Computed values

Task: estimate the MACE-MPA-0 (machine-learned potential) result for Pd4Ag2ZnHg in Pmma (2 + 2 superlattice).
Answer: E_f -0.22 eV per atom

Task: estimate the optB88-vdW result for Pb2Cd2S3Se in R3m (remark: doubtful: it includes the strain energy of another functional's geometry).
Answer: E_f -0.72 eV per atom

Task: estimate the HSE06 hybrid DFT result for ordered Na0.5Li0.5CaCl3 in R3 (m/n superlattice, m = 2, n = 2).
Answer: E_f -2.28 eV per atom

Task: estimate the DFT (PBEsol) result for ordered Mg0.5Zn0.5S0.5Se0.25Te0.25 in Pmm2 (m/n superlattice, m = 1, n = 1).
Answer: E_f -0.90 eV per atom

Task: estimate the r2SCAN meta-GGA result for Mo2RhCo in Pmmn.
Answer: E_f 0.01 eV per atom

Q: What does r2SCAN+rVV10 give for YPtSi2 in Cmcm (remark: doubtful: it includes the strain energy of another functional's geometry)?
A: The E_f is -1.07 eV per atom.

Task: estimate the DFT (PBEsol) result for molybdenum palladium cobalt germanide (MoPdCo2Ge2) in P4mm.
Answer: E_f -0.21 eV per atom

Task: estimate the RPA@PBEsol result for Co2ZnSi in P4/mmm (remark: doubtful: it includes the strain energy of another functional's geometry).
Answer: E_f -0.26 eV per atom

Task: estimate the DFT (PBEsol) result for KNbO3 in Pm-3m.
Answer: E_f -2.62 eV per atom
In experiments on KNbO3 (orthorhombic perovskite, Amm2), the formation enthalpy is -1336 kJ/mol, or -2.769 eV/atom (powder, 298 K, oxide melt solution calorimetry with thermochemical cycle).

Q: What does PET-OMat-S (machine-learned potential) give for the Ir-Fe-Co-Ni compound IrFe2Co2Ni in P2 (m/n superlattice, m = 1, n = 1)?
A: The E_f is 0.01 eV per atom.

Task: estimate the DFT-LDA result for the Ti-Au compound TiAu2 in I4/mmm (remark: doubtful: it includes the strain energy of another functional's geometry).
Answer: E_f -0.49 eV per atom

Task: estimate the optB88-vdW result for CdHgMg4S2Te3Se in Cm (m/n superlattice, m = 2, n = 2) (remark: doubtful: it includes the strain energy of another functional's geometry).
Answer: E_f -0.95 eV per atom

Q: What does SCAN+rVV10 give for the Hf-Pt-Co compound HfPtCo4 in F-43m (remark: doubtful: it includes the strain energy of another functional's geometry)?
A: The E_f is -0.40 eV per atom.

Q: What does PET-MAD-S 1.6 (machine-learned potential) give for the Sr-Mg-Cu compound SrMg2Cu in Cmcm?
A: The E_f is -0.10 eV per atom.

Q: What does RPA@r2SCAN give for WPtPd in Imm2?
A: The E_f is -0.25 eV per atom.

Q: What does SOGGA give for niobium molybdenum carbide (Nb2Mo2C3) in R-3m (m/n superlattice, m = 2, n = 2) (remark: doubtful: it includes the strain energy of another functional's geometry)?
A: The E_f is -0.24 eV per atom.